DFT results

| compound | space group | case | functional | remark | result | lab value |
|---|---|---|---|---|---|---|
| CaSr3O4 | Pm-3m, #221 | uniaxially strained by +1% along [001] | LAK | - | calculated minimum direct band gap 3.855 eV | - |
| γ-TaNO | - | -4.5% axial strain along [001] at fixed cross-section | HSE06 | - | calculated minimum direct band gap 3.587 eV | unstrained TaNO (C2/m): smallest direct gap = 2.59 eV (powder, optical) |
| Hg3STe2 | P3m1, #156 | - | r2SCAN | without LO-TO splitting | highest optical phonon frequency at Γ 237 1/cm | - |
| TlRbSb2S4 | C2, #5 | - | MACE-MPA-0 (machine-learned potential) | doubtful: it relaxed to a cell whose proportions differ from the given one's by over 8% | formation energy -0.5 eV/atom | - |
| In5AgY | P4/mmm, #123 | - | PBEsol | - | bulk modulus 62 GPa | - |
| Zn3MgNa2K2P4 | Fmm2, #42 | - | PBEsol | doubtful | hole conductivity effective mass (directional harmonic mean) 0.539 m_0 | - |
| Ga3Zn3Hf | R-3m, #166 | - | PBEsol | - | mean atomic volume 17 Å³ per atom | - |
| In7P2As3Sb2 | R3m, #160 | - | PBEsol | - | lowest ω_opt(Γ) (< 0 if imaginary) 22.16 1/cm | - |
| NbWTiC3 | Cm | - | r2SCAN | doubtful | bulk resistivity at room temperature 233 μΩ-cm | - |
| AlHg2AgTe4 | I-42m, #121 | 6 GPa | PBEsol | - | calculated minimum direct band gap 0.450 eV | - |
| NbScP2 | R3m, #160 | - | PBEsol | - | calculated E_gap 0.0 eV | - |
| NbWSSe3 | P3m1 | - | r²SCAN+D3(BJ) | - | lowest ω_opt(Γ) (< 0 if imaginary) 22.63 1/cm | - |
| BeBaAsH | P3m1, #156 | - | PBEsol | - | elastic tensor component C33 98.14 GPa; elastic tensor component C44 50.93 GPa; Poisson's ratio (Voigt–Reuss–Hill average) 0.197; aggregate compressional wave velocity VP 4.794 km s⁻¹; polycrystalline shear wave velocity 2.944 km s⁻¹; θD from the mean sound velocity 370.1 K | - |
| AlVSc2N | P4/mmm, #123 | - | PBEsol | - | formation energy -1.0 eV/atom | - |
| Cu5AuAg2 | Cmmm, #65 | - | PET-MAD-S 1.6 (machine-learned potential) | - | mean atomic volume 14 Å³ per atom | - |
| Ni5Sb | Cmmm, #65 | - | r2SCAN | - | formation energy 0.0 eV/atom | - |
| Ti2HfHg3N6 | C2/m, #12 | - | PBEsol | without LO-TO splitting | highest optical phonon frequency at Γ 738 1/cm | - |
| YFe2SiP | I4mm | - | LDA | - | DOS within ~0.2 eV of EF 0.532 states/eV per atom | - |
| In5P2As2Sb | Cm | -0.8% uniaxial strain along [100] | r2SCAN | - | strain energy 0.524 meV per atom; uniaxial stress σ (positive in tension) -0.736 GPa | - |
| PdPt5 | Cmmm, #65 | +4.5% shear deformation between [001] and [100] | r2SCAN | - | calculated E_gap 0.0 eV | - |
| Ga2AlPAs2 | I-4m2, #119 | - | PBEsol | - | mean atomic volume 22 Å³ per atom | - |
| Ni2PdPtSi2 | P4mm, #99 | - | WC | - | DOS within ~0.2 eV of EF 0.151 states/eV per atom | - |
| B3 magnesium sulfide | - | - | HSE06 | - | formation energy -1.6 eV/atom | MgS (rock salt, Fm-3m): formation enthalpy = -346 kJ/mol |
| AlBaSr2 | P4mm, #99 | lattice parameters set to Sr2CaAl values | SevenNet-0 (machine-learned potential) | doubtful: it relaxed to a cell whose proportions differ from the given one's by over 8% | lowest ω_opt(Γ) (< 0 if imaginary) 44.34 1/cm | - |